DFT results

With HSE03, we obtain for InMg3Ni2Rh2 (Fmmm) (under biaxial strain of -3% in the (100) plane) a volume per atom of 14.2 A^3/atom. With r2SCAN+rVV10, we obtain for Ba2CoGa (R3m) (under uniaxial strain of +1% in the [11-20] direction) a volume per atom of 34.6 A^3/atom. With MS1, we obtain for C3HfNb2 (P-3m1) a volume per atom of 13.6 A^3/atom. Calculations on Co2IrNiZr2 (C2/m) with SevenNet-0 (machine-learned potential) yield a volume per atom of 14.6 A^3/atom. With DFT-r2SCAN, we obtain for GeHfMo (Pnma) (under biaxial strain of -0.5% in the (010) plane) a volume per atom of 17.0 A^3/atom. Calculations on Cd4MgS3Te2 (I-4m2) with DFT-PBEsol yield a volume per atom of 28.0 A^3/atom. With DFT-HSE06, we obtain for MnGa4 (Im-3m) a volume per atom of 18.1 A^3/atom. Calculations on Ag2FePd3 (P4/mmm) with HSEsol yield a volume per atom of 15.0 A^3/atom. Calculations on AlAsGa3Sb3 (P3m1) (under uniaxial strain of -3% in the [11-20] direction) with r2SCAN+SOC yield a volume per atom of 27.0 A^3/atom. With PET-OMAD-S (machine-learned potential), we obtain for Ga3N2P (I-4m2) a volume per atom of 13.9 A^3/atom. With DFT-r2SCAN, we obtain for HfO4Zr (I-4m2) a volume per atom of 14.1 A^3/atom. With DFT-r2SCAN, we obtain for Br4Cs3Rb (Cmmm) (under uniaxial strain of +3% in the [001] direction) a volume per atom of 47.5 A^3/atom. Calculations on In3V4 (P6/mmm) with HSE03 (remark: not the ground state; doubtful) yield a volume per atom of 17.4 A^3/atom. With PET-OMAD-S+D3(BJ) (machine-learned potential), we obtain for NaScTe2 (R3m) a volume per atom of 29.5 A^3/atom. Calculations on Hf2N6TaTi3 (R32) with r2SCAN+SOC yield a volume per atom of 10.4 A^3/atom. With DFT-r2SCAN, we obtain for L21 Co2CrIn a volume per atom of 13.1 A^3/atom. Calculations on K3Na2RbSb2 (P3m1) with r2SCAN+SOC yield a volume per atom of 38.6 A^3/atom. With SevenNet-l3i5 (machine-learned potential), we obtain for CsIrO2 (P-3m1) a volume per atom of 16.0 A^3/atom. Calculations on CSi3 (P-3m1) (under uniaxial strain of +1% in the [11-20] direction) with MEAM (force field) yield a volume per atom of 15.2 A^3/atom. Calculations on Hf3N3Zr (R3m) with r2SCAN+D3(BJ)-ATM yield a volume per atom of 13.3 A^3/atom. Calculations on AsGa2In3P4 (Imm2) (under biaxial strain of -1.5% in the (001) plane) with r2SCAN-L yield a volume per atom of 23.7 A^3/atom. Measurements on AsKSn (P63mc) find a volume of 31.21 Å³/atom (diffraction). With PET-MAD-S 1.6 (machine-learned potential), we obtain for AsKSn (P3m1) a volume per atom of 31.5 A^3/atom. Calculations on IrW7 (Pm-3) with DFT-r2SCAN yield a volume per atom of 15.8 A^3/atom. Calculations on AgGaY2 (Fm-3m) with WC yield a volume per atom of 22.7 A^3/atom. Calculations on OSe2VY (C2/m) (at 10 GPa) with r2SCAN+D3(BJ) yield a volume per atom of 16.3 A^3/atom. Calculations on Al2C2TaTi3 (P3m1) with DFT-r2SCAN yield a volume per atom of 13.9 A^3/atom. Calculations on CsNa2Sb (Fm-3m) with DFT-PBEsol yield a volume per atom of 31.9 A^3/atom. With DFT-r2SCAN, we obtain for Al3As2Bi5In4 (R3m) a volume per atom of 32.8 A^3/atom. With DFT-r2SCAN, we obtain for chalcopyrite ZnSnN2 (I-42d) (+2% uniaxial strain along [001]) a volume per atom of 13.6 A^3/atom. Calculations on CdHg4S8Zn3 (P3m1) with DFT (LDA) yield a volume per atom of 22.3 A^3/atom. With rVV10, we obtain for AsS2Sb3Se4 (Cm) a volume per atom of 26.3 A^3/atom. Calculations on GaIn2Si3Sr6 (C2) with MACE-MPA-0 (machine-learned potential) yield a volume per atom of 31.2 A^3/atom.